Calculated properties

According to Boltzmann equation in PET-MAD, on a structure that the potential relaxed and DFT didn't, GaSbO4 in Cmmm (temperature: 300) has a Tr(κL)/3 at 300 K (BTE, ML interatomic potential) of 30.44 W m⁻¹ K⁻¹, a BTE-calculated κ_latt in the direction of easiest heat flow at 300 K (ML interatomic potential) of 42.31 W m⁻¹ K⁻¹, a lattice thermal conductivity along the least conductive direction at 300 K (BTE, machine-learned potential) of 17.96 W m⁻¹ K⁻¹, a highest-to-lowest directional ratio of lattice thermal conductivity κl at 300 K obtained by solving the BTE with a machine learning potential (MLP) of 2.36, a direction-averaged LTC in the isotopically pure limit at 300 K (MLP-based phonon BTE) of 30.85 W m⁻¹ K⁻¹ and an average phonon linewidth as a percentage of frequency at 300 K from a BTE calculation with a machine learning potential (MLP) of 0.97 %.
According to r2SCAN meta-GGA, Zn(OH)2·H2O in No. 9 has a clamped-ion dielectric permittivity ε(∞) of 2.52, a frequency of the softest optical mode at the Brillouin-zone center of 111 cm^-1, a highest zone-centre phonon wavenumber with the longitudinal-optical (LO) correction of 3459 cm^-1 and a mean infrared-active phonon frequency of 212 cm^-1.
According to HSE06 hybrid DFT, La1 O12 Y7 in No. 15 has a phonon thermal conductivity in the direction of highest conductivity at 300 K from HSE06 Boltzmann transport calculations of 7.90 W m⁻¹ K⁻¹.
According to DFT-LDA, Nb12SnGe3 in Fm-3 has a V/N of 16.7 A^3/atom.
According to r2SCAN meta-GGA, Cl1 H2 N1 Zn1 in No. 107 has a net spin moment of 0.00 μB per atom.
According to r2SCAN meta-GGA, the Ir2 Os1 Ti1 (111) surface in No. 123 has a WF of 4.97 eV.
At the r2SCAN meta-GGA level, TlPO3 in P-421c shows an elastic modulus (E) of 20 GPa.
At the r2SCAN meta-GGA level, the B1 Be1 Ga1 O4 (101) surface in No. 82 (remark: may be polar) shows an E_surf of 1.67 J/m2.
At the phonons at Γ and the response to a field (r2SCAN+rVV10) level, PdSnS in P213 (temperature: 600, bands: hse06, carriers: holes, doping: 19) shows a total (electronic + ionic) dielectric constant passed to AMSET of 37.7 and an effective polar-optical-phonon (POP) energy of 26 meV.
At the r2SCAN meta-GGA level, the Al1 In1 Si4 Y4 (210) surface in No. 83 shows an E_surf of 1.06 J/m2.
According to r2SCAN meta-GGA, ilmenite-type MgSnO3 has a net spin moment of 0.00 μB per atom.
According to r2SCAN+U, BaUO4 in Pbcm has an E_form of -3.41 eV/atom. Experimentally, it has a formation enthalpy of -1988 kJ/mol, or -3.434 eV/atom.
At the r2SCAN+rVV10 level, Al2 P1 Se1 in No. 164 shows a shear elastic modulus of 25 GPa and an elastic modulus (E) of 62 GPa.
According to HSE06 hybrid DFT, As4 Cs1 Cu1 Hg5 Se12 in No. 82 has a calculated bandgap of 1.92 eV.
According to r2SCAN meta-GGA, Cu2 Nd14 P6 S7 in No. 194 (remark: 4f moments left out) has a net spin moment of 0.00 μB per atom.
At the r2SCAN meta-GGA level, Be6 O8 Si1 in No. 36 shows a V/N of 7.6 A^3/atom.